Simulation summary

Task: estimate the GGA-PBEsol result for CoMoN2 (P63/mmc).
Answer: bulk modulus 355 GPa

Q: What does r²SCAN give for orthorhombic magnesium silicon nitride?
A: The bulk modulus is 186 GPa.
As measured, it has a bulk modulus of 184 GPa (powder).